{"formula": "Hf2PtPd", "sg": "Amm2", "xc": "BEEF-vdW", "density of electronic states g(E) within roughly 0.2 eV on either side of the Fermi level [states/eV per atom]": 0.602, "Fermi-surface average of vF [10⁵ m/s]": 3.383}
{"formula": "Ga2Al3P2As3", "sg": "R3m", "xc": "PBEsol", "directional harmonic mean hole mass ⟨1/mh*⟩⁻¹ [m_e]": 0.207, "G_VRH [GPa]": 43.73, "E_VRH [GPa]": 110.2, "elastic stiffness constant C11 [GPa]": 142.9, "elastic stiffness constant C12 [GPa]": 47.35}
{"formula": "Al4Ga2Sb5As", "sg": "R3", "xc": "PBEsol", "remark": "doubtful", "static relative permittivity": 14}
{"formula": "TiSTe", "sg": "P-3m1", "case": "-4.5% biaxial strain in the (0001) plane", "xc": "LDA", "remark": "without LO-TO splitting", "top zone-centre optical mode [1/cm]": 411}
{"formula": "SbSeS", "sg": "Cm", "xc": "rVV10", "max. Γ phonon freq. (computed cell) [1/cm]": 338.8}
{"formula": "RbKLaYO4", "sg": "P2/m", "xc": "LDA", "atomic volume [Å3/atom]": 17}
{"formula": "BaSrRhGe", "sg": "R3m", "xc": "PBEsol", "remark": "without LO-TO splitting", "top zone-centre optical mode [1/cm]": 218}
{"formula": "ordered GaSb0.75P0.25", "sg": "P-43m", "case": "under uniaxial strain of -4.5% in the [111] direction, other dimensions fixed", "xc": "HISS", "remark": "doubtful", "calculated bandgap [eV]": 0.8}
{"formula": "PdCu2", "sg": "I4/mmm", "xc": "optPBE-vdW", "density of electronic states g(E) within roughly 0.2 eV on either side of the Fermi level [states/eV per atom]": 0.269, "Fermi-surface average of vF [10⁵ m/s]": 8.651}
{"formula": "CaF2", "sg": "Pnma", "xc": "r2SCAN", "θD from the mean sound velocity [K]": 464.4, "expt.": "CaF2 (Fm-3m): Debye temperature 514 K (single crystal, from elastic constants, low-temperature single-crystal elastic constants)"}
{"formula": "Bi2GeO5", "sg": "Cmc2_1", "xc": "r2SCAN", "atomic volume [Å3/atom]": 15, "expt.": "volume 14.46 Å³/atom (diffraction)"}
{"formula": "Sc2S2Te", "sg": "Immm", "xc": "optB88-vdW", "remark": "doubtful: it includes the strain energy of another functional's geometry", "formation energy [eV atom⁻¹]": -1.9}
{"formula": "RhCu3", "sg": "Pmmm", "xc": "LDA", "atomic volume [Å3/atom]": 12}
{"formula": "BNbO4", "sg": "F-43m", "xc": "SOGGA11", "static relative permittivity": 6}
{"formula": "TaSiAs", "sg": "P4/nmm", "xc": "PBEsol", "formation energy [eV atom⁻¹]": -0.6}
{"formula": "TaW3Ni2", "sg": "Fmm2", "xc": "PBEsol", "atomic volume [Å3/atom]": 14}